Within DFT-PBEsol, RuCo6Zn (space group P4/mmm, tetragonal) (remark: doubtful) is found to have a density of states N(E) averaged over approximately EF ± 0.4 eV of 1.576 states/eV per atom.
Neutral O_i in Cd3Zn5S2Te6 (space group Cm, monoclinic) (32-atom supercell) was studied in DFT-PBEsol, where its theoretical widest band gap in the vicinity of the Fermi level equals 0.614 eV and its theoretical ε(lowest unoccupied) − ε(highest occupied) equals 0.614 eV.
Neutral v_Al (site 2 of 2) in yttrium aluminium monoclinic (Y4Al2O9) (60-atom supercell) was studied in WC, where its net μ_spin per cell equals 3 μB and its maximum atom-resolved spin moment equals 0.607 μB.
Within DFT-PBEsol, a (110) film of LaYRhCu (about 10 Å thick, with Sc for the outermost La) is found to have a work function Φ of 3.21 eV.
Within DFT-r2SCAN, neutral v_In (site 5 of 5) in In12GaSn3 (space group P4/mmm, tetragonal) (32-atom supercell) is found to have an average nearest-neighbor outward relaxation at the defect site of -0.121 Å and a largest displacement of a host atom of 0.396 Å.
Within DFT-r2SCAN, high quartz (SiO2) is found to have a volume per atom of 13.7 Å³/atom. When SiO2 (P6222) is measured, the volume is 13.23 Å³/atom (diffraction).
As_Ge in CaAu2Ge2 (space group I4/mmm, tetragonal) (1 out of 10) was studied in PET-OMAD-S (machine-learned potential), where its ΔE_sub equals 0.13 eV.
Al_B in MoB3 (space group R-3m, rhombohedral) (1 out of 24) was studied in TM (remark: doubtful: it includes the strain energy of another functional's geometry), where its ΔE_sub equals 3.36 eV.
A (11-20) slab of CaLa2P (space group R-3m, rhombohedral) (film 6.0 angstroms in thickness) was studied in vdW-DF-C09, where its density of states N(E) averaged over approximately EF ± 0.2 eV equals 1.304 states/eV per atom.
W_Nb in Nb4BSi (space group P4/mcc, tetragonal) (1 out of 16) was studied in DFT-PBEsol (remark: doubtful: the cells may differ in a second way, such as a distortion that only some of them made, so their differences needn't come from the stated change), where its ΔE_sub equals 0.36 eV.
Within DFT-HSE06, As substituting for O in ferroelectric LiNbO3 (space group R3c) (1 in 24) (remark: doubtful: the cells may differ in a second way, such as a distortion that only some of them made, so their differences needn't come from the stated change) is found to have a theoretical widest band gap in the vicinity of the Fermi level of 1.918 eV and a theoretical ε(lowest unoccupied) − ε(highest occupied) of 0.000 eV. Experimentally, undoped LiNbO3 (R3c) has a band gap of 4.0 eV (approximate value).
Within rMS-RPBEl, a (0 0 1) slab of B1 ThC (film 13.2 angstroms in thickness) is found to have a density of states N(E) averaged over approximately EF ± 0.2 eV of 0.368 states/eV per atom.
I substituting for Te (next to 4 Hg) in Hg3ZnSe2Te2 (space group Pm) (1 in 8) was studied in DFT-r2SCAN, where its ΔE_sub equals -0.10 eV.
Within PBEsol+D3(BJ), a (1 1 1) slab of PuGe3 (space group Pm-3m, cubic) (film 7.2 angstroms in thickness) (remark: not the ground state) is found to have a density of states N(E) averaged over approximately EF ± 0.2 eV of 1.875 states/eV per atom, a spin polarization ratio near the Fermi energy of 74.24 % and a maximum atom-resolved spin moment of 4.760 μB.
Co3CSn (space group R-3m) was studied in DFT-r2SCAN, where its net magnetic moment μ equals 0.57 Bohr magnetons per atom.
A (10-11) slab of Y4SeS2 (space group R-3m, rhombohedral) (film 10.0 angstroms in thickness) was studied in BEEF-vdW, where its density of states N(E) averaged over approximately EF ± 0.2 eV equals 0.705 states/eV per atom.